Within EAM (force field), tetragonal TaAu5 (space group P4/mmm) (remark: doubtful: it relaxed to a cell whose proportions differ from the given one's by over 8%) is found to have a second-order elastic constant C11 of 232.3 GPa, a second-order elastic constant C12 of 99.75 GPa, a second-order elastic constant C13 of 141.2 GPa, a second-order elastic constant C33 of 170.9 GPa and a second-order elastic constant C44 of 35.01 GPa.
Within WC, rhombohedral ZnAl (space group R-3m) (remark: doubtful) is found to have a mean Fermi speed of 11.50 10⁵ m/s.
monoclinic V2CrFe (space group C2) was studied in MACE-MPA-0 (machine-learned potential), where its Γ-point frequency of the computational cell's topmost phonon branch equals 275.1 cm⁻¹.
Within DFT (r2SCAN), orthorhombic MgSnO3 (space group Cmcm) is found to have a formation energy of -2.20 eV per atom.
Within DFT (PBEsol), tetragonal Sr2SiAl7 (space group P-4m2) is found to have a ρ of 3.030 g/cc, an avg. NN distance r_NN of 2.773 angstrom, an a of 4.439 angstrom, a lattice parameter c of 10.90 angstrom and a ⟨d_NN⟩ (Si site, 4-fold coordination) of 2.610 angstrom.
tetragonal Ge5C3 (space group I-42m) was studied in DFT (r2SCAN), where its ρ equals 5.808 g/cc, its avg. NN distance r_NN equals 2.056 angstrom, its a equals 4.867 angstrom, its lattice parameter c equals 9.639 angstrom and its mean radius of the first coordination shell around the germanium site equals 2.108 angstrom.
Within DFT (LDA), rhombohedral RbCu4P3 (space group R-3m) is found to have a density of states N(E) averaged over approximately E_F ± 0.2 eV of 0.447 states/eV per atom.
Within hybrid DFT (HSE06), In3AlP4 (space group I-42m) (-2.4% biaxial strain in the (100) plane, other dimensions held) is found to have a theoretical min. direct gap of 2.263 eV. When In3AlP4 (alloy, P63mc) is measured, the band gap is 2.05 eV (nanostructure, 300 K, cathodoluminescence).
tetragonal ordered ZnS0.5Se0.5 (space group P-4m2) (under biaxial strain of +1.6% in the (001) plane) was studied in optB88-vdW, where its theoretical min. direct gap equals 1.327 eV.
MgZnSe2 (space group P3m1) was studied in LAK, where its directionally averaged hole effective mass (harmonic mean) equals 0.462 mₑ.
Within rVV10, BiAsSeTe2 (space group R-3m) (remark: without LO-TO splitting) is found to have a highest-frequency Γ mode without LO–TO splitting of 182 cm⁻¹.
Within PBEsol+D3(BJ), CsPbBiI6 (space group P312) is found to have a CBM effective mass of 0.59 mₑ.
Within rVV10, monoclinic ordered TiS0.5Se1.5 (space group C2/m) (keeping the Hf2SSe3 lattice) (remark: without LO-TO splitting) is found to have a highest-frequency Γ mode without LO–TO splitting of 281 cm⁻¹.
Within vdW-DF-cx, RhPt (space group P4/mmm) is found to have a density of states N(E) averaged over approximately E_F ± 0.2 eV of 1.782 states/eV per atom and a mean Fermi speed of 3.880 10⁵ m/s.
Within PET-OMat-S (machine-learned potential), rhombohedral ordered AlTe0.5S0.5 (space group R3m) (remark: doubtful: it relaxed to a cell whose proportions differ from the given one's by over 8%) is found to have a second-order elastic constant C44 of 7.23 GPa, a Voigt-Reuss-Hill Poisson ratio ν_VRH of 0.232, a v_L (polycrystal) of 2.924 km s⁻¹, a transverse acoustic velocity v_T in polycrystalline form of 1.728 km s⁻¹ and a Θ_D (elastic) of 198.1 K.
tetragonal Mg2GaSn (space group I4/mmm) (keeping the Mg2AlSn lattice) was studied in WC, where its theoretical energy gap equals 0.00 eV.
InBF4 (space group I-42m) was studied in DFT (PBEsol), where its CBM effective mass equals 0.74 mₑ.
tetragonal AuAlSnS4 (space group I-4) was studied in DFT (PBEsol), where its directionally averaged hole effective mass (harmonic mean) equals 0.389 mₑ, its arithmetic mean of the Voigt and Reuss shear moduli equals 14.90 GPa, its aggregate Young's modulus Y (VRH) equals 39.42 GPa, its second-order elastic constant C11 equals 51.13 GPa and its second-order elastic constant C12 equals 23.87 GPa.
orthorhombic CsRbSbF5 (space group Amm2) was studied in DFT (PBEsol), where its cell volume per atom equals 20.3 A^3/atom.
cubic NbPtCu4 (space group F-43m) (under biaxial strain of -1.6% in the (110) plane) was studied in hybrid DFT (HSE06), where its theoretical energy gap equals 0.00 eV.
tetragonal Pb3ZnS4 (space group P4/mmm) (keeping the Pb3SnS4 lattice) was studied in hybrid DFT (HSE06), where its theoretical min. direct gap equals 1.027 eV.
Within WC, cubic Mg3GaN (space group Pm-3m) (remark: without LO-TO splitting) is found to have a highest-frequency Γ mode without LO–TO splitting of 492 cm⁻¹.
perovskite KMgF3 (space group Pm-3m) was studied in HSEsol, where its theoretical energy gap equals 9.55 eV.
Within DFT (r2SCAN), cubic LuZr3N4 (space group Pm-3m) is found to have a Voigt-Reuss-Hill Poisson ratio ν_VRH of 0.219, a v_L (polycrystal) of 7.446 km s⁻¹, a transverse acoustic velocity v_T in polycrystalline form of 4.467 km s⁻¹ and a Θ_D (elastic) of 637.1 K.